[r2SCAN] BaHfO2F2 (R3m): calculated lowest direct bandgap = 5.037 eV
[GW (G0W0@PBE)] MgHgCl4 (P-4m2), at 2 GPa: calculated lowest direct bandgap = 3.984 eV
[r2SCAN] InSb3Se3Te3, 2D slab, lattice parameters set to BiSb3Se3Te3 values: calculated lowest direct bandgap = 0.922 eV
[HSE06] WMoS2Se2, sheet, +0.8% biaxial strain in its plane: calculated lowest direct bandgap = 2.171 eV
[PBEsol] Sc2CdO4 (#82), pressure: 4 GPa: calculated lowest direct bandgap = 3.257 eV
[PBEsol] rock-salt AgCl (Fm-3m), +4.5% shear strain between [001] and [110]: calculated lowest direct bandgap = 2.998 eV; vs lab value: unstrained AgCl (Fm-3m): smallest direct gap = 5.15 eV
[PBE] ordered Sn0.75Si0.25O2 (#65), +3% strain applied along the [001] axis: calculated lowest direct bandgap = 0.748 eV
[PBE] cubic HfSrO3 (#221), pressure: 5 GPa: calculated lowest direct bandgap = 4.013 eV; vs lab value: HfSrO3 (Pnma): band gap = 6.1 eV (film, spectroscopic ellipsometry)
[HSE06@PBE] SnGeSi14 (P-42m), -0.8% biaxial strain in the (001) plane: calculated lowest direct bandgap = 0.815 eV
[HSE06] NbNaO3 (#38): calculated lowest direct bandgap = 4.483 eV; vs lab value: NbNaO3 (Pbcm): smallest direct gap = 4.45 eV (295 K, spectroscopic ellipsometry)
[GFN1-xTB (tight binding)] SnSi4Ge5 (I-4), +2% uniaxial strain along [100]: calculated lowest direct bandgap = 0.913 eV
[HSE06] ScInO3 (R32), +1% biaxial strain in the (0001) plane: calculated lowest direct bandgap = 4.664 eV
[GW (G0W0@PBE)] cubic perovskite TiPbO3: calculated lowest direct bandgap = 2.821 eV
[HSE06] Si4C3Ge (P63mc), -1.5% uniaxial strain along [0001]: calculated lowest direct bandgap = 0.536 eV
[rev-vdW-DF2] AlPS4 (#112), +1% equibiaxial strain in (001): calculated lowest direct bandgap = 2.639 eV
[GW (G0W0@PBE)] Y2HfGeO7 (Cm): calculated lowest direct bandgap = 6.177 eV
[PBE+D3] ordered Mg0.375Zn0.625O (#6): calculated lowest direct bandgap = 1.661 eV
[r2SCAN] MgSnCdO3 (#25), pressure: 12 GPa: calculated lowest direct bandgap = 1.212 eV
[PBEsol] kyawthuite (BiSbO4), applied [010]–[001] shear of +1.2%: calculated lowest direct bandgap = 2.751 eV
[PBEsol] HfZrO4 (Pc), +1% biaxial strain in the (010) plane, other dimensions held: calculated lowest direct bandgap = 3.817 eV
[r2SCAN] WZrN2O2 (#8): calculated lowest direct bandgap = 1.695 eV
[HSE06@PBE] AlGa2N3 (#186): calculated lowest direct bandgap = 3.586 eV; vs lab value: AlGa2N3 (alloy, P63mc): band gap = 4.09 eV (film, photoluminescence peak)
[HSE06@PBE] Sn2BiKO6 (#123): calculated lowest direct bandgap = 4.347 eV
[PBE] GaInSc2O6 (#187): calculated lowest direct bandgap = 2.703 eV
[PBEsol+D3(BJ)] Cs4SeS4 (#215), (111) biaxial strain, ε_∥ = +4.5%, ε_⊥ = 0: calculated lowest direct bandgap = 1.529 eV
[PBE] AlSc5N6 (#157): calculated lowest direct bandgap = 0.752 eV
[HSE06] ordered InP0.5As0.5 (#156): calculated lowest direct bandgap = 0.611 eV
[HSE06] O3-ScNaO2 (#166): calculated lowest direct bandgap = 6.578 eV
[PBE] GaInBi2O6 (#187), lattice parameters set to Y2InGaO6 values: calculated lowest direct bandgap = 2.097 eV
[HSE06] AlGaIn2As4 (#8): calculated lowest direct bandgap = 0.764 eV
[HSE06+D3(BJ)] 1T-SnSe2 (P-3m1), +2% biaxial strain in the (0001) plane: calculated lowest direct bandgap = 1.012 eV; vs lab value: unstrained SnSe2 (CdI2 type (C6), P-3m1): smallest direct gap = 1.62 eV (direct transition, optical absorption)
[revPBE] Tl9Sb2AsS9 (#156), +3% equibiaxial strain in (11-20): calculated lowest direct bandgap = 1.680 eV